zirconium disilicide (P6₂22) by mBEEF → density of states within about 0.2 eV of the Fermi energy 0.410 states/eV per atom, relative total energy (Cmcm phase taken as zero) 158.1 meV atom⁻¹
ordered Ga₀.₈Al₀.₂As (I4̄m2) by PET-OMAD-S (machine-learned potential) (remark: without LO-TO splitting) → maximum zone-center phonon frequency (no LO-TO splitting) 371 1/cm
InSe (Pnnm) by r2SCAN50 → mean atomic volume 27.5 Å³/atom
AlB4N3P2 (R3m), -1% biaxial strain in the (0001) plane by PBEsol (remark: without LO-TO splitting) → maximum zone-center phonon frequency (no LO-TO splitting) 1083 1/cm
GaAl2N3 (I-4m2), at 1.5 GPa by mTASK → calculated Eg 4.65 eV; vs measured: GaAl2N3 (alloy, P63mc): band gap 4.87 eV (film, optical transmittance and reflectance)
HgBe₃STe₃ (Amm2) by HSE06 → mean atomic volume 23.1 Å³/atom
NbMoCuAl₃ (R3m) by LAK (remark: doubtful: it includes the strain energy of another functional's geometry) → ΔHf -0.41 eV atom⁻¹
MnPd5P (P4/mmm) by HSE06 → calculated Eg 0.00 eV
TaPd₂ (Immm), [001] axis strained uniaxially by -2.25% by r²SCAN (remark: without LO-TO splitting) → maximum zone-center phonon frequency (no LO-TO splitting) 216 1/cm
Ba₂CaSe₃ (P3̄m1) by r²SCAN → density 4.627 g/cm3, nearest-neighbor distance averaged over all atoms 3.176 Å, unit-cell edge length a 4.528 Å, c-axis lattice parameter 11.15 Å, mean bond length between the Se site and its 6 nearest neighbours 3.211 Å
Ti₄WRu₃ (P4/mmm) by HSEsol → lowest q = 0 optical phonon frequency ν_opt (minus sign if imaginary) 83.52 1/cm
Cd₃Mg₃S₂Se₄ (P3m1) by AM05 → mean atomic volume 26.3 Å³/atom
PdGeSi (I4mm) by HSE06 → mean atomic volume 15.6 Å³/atom
Cd4SSe3 (R3m) by HISS → calculated smallest valence-to-conduction band gap at the same k-point 1.955 eV
BaBe2P2 (P-3m1) by r²SCAN → calculated Eg 0.31 eV
MgCd4Se5 (R3m) by LDA → ΔHf -0.66 eV atom⁻¹